First-principles data

CdPb2S2Se in Imm2 (strained +2.25% in shear between [001] and [100]) was studied in GLLB-SC, where its m_h* (harmonic average over directions) equals 0.292 m_0.
Within HSEsol, YMg2SbO6 in R3 (strained +2.4% in shear between [0001] and [1-100]) (remark: doubtful) is found to have a m_h* (harmonic average over directions) of 3.292 m_0.
NbAg3S3Se in R3m was studied in mTASK, where its m_h* (harmonic average over directions) equals 0.730 m_0.
Zn4HgSeTe4 in P1 was studied in GGA-PBEsol, where its m_h* (harmonic average over directions) equals 0.137 m_0.
Within rVV10, C8H4N2S2 in P21/c (under 6 GPa pressure) is found to have a m_h* (harmonic average over directions) of 1.727 m_0.
B4P3As in P3m1 was studied in GFN1-xTB (tight binding), where its m_h* (harmonic average over directions) equals 0.283 m_0, its Voigt–Reuss–Hill shear modulus equals 136.2 GPa, its modulus of elasticity (Hill average) equals 318.6 GPa, its C11 equals 358.9 GPa and its C12 equals 74.51 GPa.
Within r²SCAN, La2Hf2O7 (lanthanum hafnium oxide) in C2/m (remark: doubtful) is found to have a m_h* (harmonic average over directions) of 1.770 m_0.
Within GLLB-SC, Na2ZnBr4 in Cmmm (+2% biaxial strain in the (001) plane) (remark: doubtful) is found to have a m_h* (harmonic average over directions) of 1.366 m_0.
ScSeF in Pmmn was studied in TASK (remark: doubtful), where its m_h* (harmonic average over directions) equals 0.516 m_0.
wurtzite-derived Mg2PN3 (+2.4% (100) biaxial strain, out-of-plane dimension fixed) was studied in GGA-PBEsol, where its m_h* (harmonic average over directions) equals 1.189 m_0, its strain energy equals 12.87 meV/atom and its average in-plane normal stress (+ tensile, − compressive) equals 7.826 GPa.
As4GeS8 in F-43m (at 4.5 GPa) was studied in TASK, where its m_h* (harmonic average over directions) equals 0.607 m_0 and its median energy of optical transitions equals 4.402 eV.
Within N12, SiSe2 (silicon diselenide) in Ibam (under uniaxial strain of -1.5% in the [100] direction) is found to have a m_h* (harmonic average over directions) of 1.607 m_0.
Within DFT-LDA, C18H10Te2 in P21/c is found to have a m_h* (harmonic average over directions) of 2.333 m_0.
Within GGA-PBEsol, Au2PbGeO4 in I222 is found to have a m_h* (harmonic average over directions) of 0.579 m_0.
In experiments on NaCrSe2 (R-3m), the ordered moment is 2.36 μB (for Cr, powder neutron diffraction). NaCrSe2 in P-3m1 was studied in MGGAC, where its m_h* (harmonic average over directions) equals 0.689 m_0 and its maximum local spin moment equals 3.106 μB.
C12H8N2O4 in P-1 was studied in PBEsol+D3(BJ) (remark: doubtful), where its m_h* (harmonic average over directions) equals 4.846 m_0.
C14H8S2 in P21/c was studied in HSE06+D3(BJ) (remark: doubtful), where its m_h* (harmonic average over directions) equals 2.694 m_0.
When unstrained Bi2O2Se (I4/mmm) is measured, the hole mass is 0.3 m_e (single crystal, transverse, ARPES). Bi2O2Se in I4/mmm (-2.4% uniaxial strain along [100], other dimensions held) was studied in GGA-PBEsol, where its m_h* (harmonic average over directions) equals 0.455 m_0, its strain energy equals 5.944 meV/atom and its tension-positive uniaxial stress equals -4.161 GPa.
C14H8Se2 in Pbca was studied in N12, where its m_h* (harmonic average over directions) equals 1.883 m_0.
Within HISS, AgHF2 in P63/mmc (+0.8% biaxial strain in the (0001) plane) (remark: doubtful) is found to have a m_h* (harmonic average over directions) of 4.915 m_0.
Within TASK, InS in Pnnm (+1.5% uniaxial strain along [001], other dimensions held) (remark: doubtful: a control may not isolate what it is meant to, or may not be quite as described) is found to have a m_h* (harmonic average over directions) of 0.721 m_0.
Within r²SCAN, Ag5Te2Cl in C2/m is found to have a m_h* (harmonic average over directions) of 0.554 m_0.
Within HISS, C3H12AlN in R3m (remark: doubtful) is found to have a m_h* (harmonic average over directions) of 3.695 m_0.
Within GGA-PBEsol, K4HgP2 in R-3m (+1% biaxial strain in the (11-20) plane) (remark: doubtful) is found to have a m_h* (harmonic average over directions) of 2.264 m_0.
Within r²SCAN, LiLa2FeO6 (lithium lanthanum iron oxide) in R-3 (-3% (11-20) biaxial strain, out-of-plane dimension fixed) (remark: not the ground state; doubtful) is found to have a m_h* (harmonic average over directions) of 1.202 m_0.
SbNSe in P21/c ((001) in-plane biaxial strain of +1%) was studied in r²SCAN+D3(BJ) (remark: doubtful), where its m_h* (harmonic average over directions) equals 0.311 m_0.
LaBr3 (lanthanum(III) bromide) in R-3 was studied in rVV10, where its m_h* (harmonic average over directions) equals 1.094 m_0, its Voigt–Reuss–Hill shear modulus equals 2.96 GPa, its modulus of elasticity (Hill average) equals 8.10 GPa, its C11 equals 15.69 GPa and its C12 equals 12.81 GPa.
Within r²SCAN+D3(BJ), CClAs in I4mm (remark: doubtful) is found to have a m_h* (harmonic average over directions) of 1.402 m_0.
Within r²SCAN, NiAs-type magnesium telluride ((0001) in-plane biaxial strain of +1.5%) is found to have a m_h* (harmonic average over directions) of 0.330 m_0, a strain energy of 3.924 meV/atom and an average in-plane normal stress (+ tensile, − compressive) of 1.567 GPa.
CCl3F3Ge in C2/m was studied in r²SCAN+rVV10+SOC (remark: doubtful), where its m_h* (harmonic average over directions) equals 4.309 m_0.
VCu3S3Te in R3m was studied in r²SCAN, where its m_h* (harmonic average over directions) equals 0.591 m_0, its Voigt–Reuss–Hill shear modulus equals 26.44 GPa, its modulus of elasticity (Hill average) equals 66.00 GPa, its C11 equals 74.82 GPa and its C12 equals 23.38 GPa.
Within r²SCAN, SbIn3O6 in P21/m is found to have a m_h* (harmonic average over directions) of 1.938 m_0.